Computed values

Compound  Symmetry  System  Functional  Result  expt.
2H-ScCuO2  P63/mmc  +4.5% shear strain between [11-20] and [1-100]  r²SCAN  calculated smallest direct gap 2.615 eV  unstrained ScCuO2 (3-layer polytype, R-3m): optical gap = 3.88 eV (powder, UV-vis absorption spectra)
B1 InN  -  -  HSE  calculated smallest direct gap 1.940 eV  InN (wurtzite, P63mc): band gap = 0.69 eV (298 K)
RePd$_5$  Cmmm, no. 65  -  GGA-PBEsol  density of states within about 0.2 eV of the Fermi level 0.915 states/eV per atom  -
MoO$_2$  Pa$\bar{3}$, no. 205  -  OFR2  density of states within about 0.4 eV of the Fermi level 0.313 states/eV per atom; spin polarisation near the Fermi level 60.53 %; largest spin moment on one atom 1.827 μB  -
MnNi$_5$  P$\bar{6}$2m, no. 189  -  LDA  magnetic moment 0.86 μB/atom  -
BaIrCu$_2$  R$\bar{3}$m, no. 166  constrained to the BaNiCu$_2$ lattice  GGA-PBEsol  density of states within about 0.2 eV of the Fermi level 0.570 states/eV per atom; mean Fermi velocity 3.845 10⁵ m/s; shear modulus (Hill average) 28.68 GPa; Young's modulus (Hill average) 78.42 GPa; elastic constant C11 230.9 GPa; elastic constant C12 115.6 GPa  -
Sr$_3$AlO$_4$F  I4/mcm, no. 140  -  r²SCAN  electron effective mass 0.42 m_e  -
Ti$_3$Co$_2$Si$_3$  Cmcm, no. 63  -  r²SCAN  volume 13.4 Å³/atom  -